Computed values

crystal & symmetry & system & method & remark & result & expt. \\
\hline
orthorhombic rubidium triborate & P212121, No. 19 & - & r2SCAN & - & volume 12.5 Å³ per atom & volume = 12.39 Å³/atom (diffraction) \\
tetragonal Hf3SnO8 & I-42m, No. 121 & - & HSE06 & - & calculated least direct gap 5.60 eV & - \\
orthorhombic silver(III) oxide(130) surface & Fdd2, No. 43 & - & r2SCAN & - & surface energy 1.07 J/m² & - \\
tetragonal ordered Mg0.6Hg0.4Se & I-4m2, No. 119 & - & HSE06 with spin-orbit coupling where it matters, at 300 K & - & density-of-states mass of the holes in HSE06 1.11 mₑ & - \\
orthorhombic TbMgNi(010) surface & Cmcm, No. 63 & - & RPBE & - & adsorption energy of C by RPBE 2.44 eV & - \\
orthorhombic In3Te(110) surface & Imma, No. 74 & - & RPBE & - & surface energy 0.09 J/m² & - \\
rhombohedral RbIn(0001) surface & R-3m, No. 166 & - & r2SCAN+rVV10 & - & surface energy 0.07 J/m² & - \\
Zn3SeS2 & Cc & interstitial Zn & the study of a defect in DD-RSH-CAM (with r2SCAN's lattice and size correction) & - & defect's donor level by DD-RSH-CAM, below the conduction-band bottom 0.70 eV; defect's deepest level by DD-RSH-CAM, from the nearer band edge 0.70 eV & - \\
trigonal ZnAl35As36 & P-3m1, No. 164 & spin-unpolarized & r2SCAN & - & formation energy -0.30 eV per atom & - \\
tetragonal Sr2CuO4 & I4/mmm, No. 139 & - & r2SCAN+rVV10 & with most of the surface rearranged & share of the equilibrium shape on {001} 33 % & - \\
monoclinic aluminum tantalate & C2/m, No. 12 & carbon in an interstitial position (C_{i}) & r2SCAN & - & change of the cell's net moment with one C atom added 0.00 μB & - \\
tetragonal TiPd5Ge(001) surface & P4/mmm, No. 123 & - & r2SCAN & - & surface energy 1.45 J/m² & - \\
cubic Hf3SiO8 & P-43m, No. 215 & - & r2SCAN+rVV10 & - & bulk modulus 258 GPa & - \\
orthorhombic Pb7In16HfO40(011) surface & Fmm2, No. 42 & - & r2SCAN & - & surface energy 1.00 J/m² & - \\
L12 ZrAl3 & Pm-3m & - & r2SCAN+rVV10 & - & formation energy -0.50 eV per atom & ZrAl3 (I4/mmm): formation enthalpy = -206 kJ/mol (at 298 K, by solution calorimetry) \\
hexagonal Rh3Sb2 & P-6m2, No. 187 & - & r2SCAN & - & shear modulus 43 GPa; Young's modulus 119 GPa & - \\
hexagonal PrPdAl & P-62m, No. 189 & - & r2SCAN & 4f moments left out & magnetic moment 0.00 μB per atom & - \\
cubic ordered ScSe0.75S0.25(100) surface & Pm-3m, No. 221 & - & r2SCAN+rVV10 & - & surface energy 0.62 J/m² & - \\
scheelite-type hafnium silicate & - & - & r2SCAN & - & electron self-trapping energy 0.71 eV; depth of the self-trapped electron's level 1.63 eV; self-trapping energy of an electron on a metal or metalloid 0.71 eV & - \\
orthorhombic antimony selenoiodide(201) surface & Pnma, No. 62 & - & r2SCAN+rVV10 & - & surface energy 0.22 J/m² & - \\
monoclinic Ga3SiCN3 & Pm, No. 6 & - & the study of doping limits (r2SCAN, against HSE06's band edges) & - & p-type doping limit above the valence-band top 1.51 eV; n-type doping limit below the conduction-band bottom 1.61 eV & - \\
monoclinic Fe3Al2Ge & C2/m, No. 12 & - & r2SCAN+rVV10 & - & magnetic moment 0.00 μB per atom & - \\
monoclinic Gd2MoO6(221) surface & - & - & r2SCAN+rVV10 & - & surface energy 1.09 J/m² & - \\
TiAg2 & P4/nmm & - & r2SCAN & - & magnetic moment 0.00 μB per atom & - \\
half-Heusler FeTiTe & - & - & r2SCAN+rVV10 & - & volume 16.5 Å³ per atom & - \\
tetragonal Mn7InN2 & P4/mmm, No. 123 & - & r2SCAN+rVV10 & - & elongation of the equilibrium shape 1; flatness of the equilibrium shape 1.07; share of the equilibrium shape on its main form of face 36 %; mean surface energy of the equilibrium shape 1.542 J/m²; formation energy of a 5 nm particle -0.196 eV per atom; sphericity of the equilibrium shape 0.92 & - \\
Zr5RuSb3 & P63/mcm & - & r2SCAN & - & magnetic moment 0.00 μB per atom & - \\
La2RhAl4Ge2 & I4/mmm & no spin & r2SCAN & - & formation energy -0.82 eV per atom & - \\
cubic CaSn3Te4 & Pm-3m, No. 221 & - & optB86b-vdW & - & volume 32.0 Å³ per atom & - \\
monoclinic NaC5H2O5N3·2H2O(001) surface & P21/m, No. 11 & - & DD-RSH-CAM, as a correction to r2SCAN & about 0.4 eV less on a face of like energy & electron affinity by DD-RSH-CAM 2.96 eV; ionisation energy by DD-RSH-CAM at the most stable face 8.39 eV & - \\
orthorhombic EuAl2Se4 & Cccm, No. 66 & - & r2SCAN & - & elongation of the equilibrium shape 1.84; flatness of the equilibrium shape 1.07; share of the equilibrium shape on its main form of face 73 %; mean surface energy of the equilibrium shape 0.30 J/m²; formation energy of a 5 nm particle -1.369 eV per atom; sphericity of the equilibrium shape 0.811 & - \\
monoclinic Cu2MgIn2S5 & Cm, No. 8 & - & r2SCAN & - & density 4.18 g/cm³; energy above competing phases 23 meV/atom; cohesive energy 3.73 eV/atom & - \\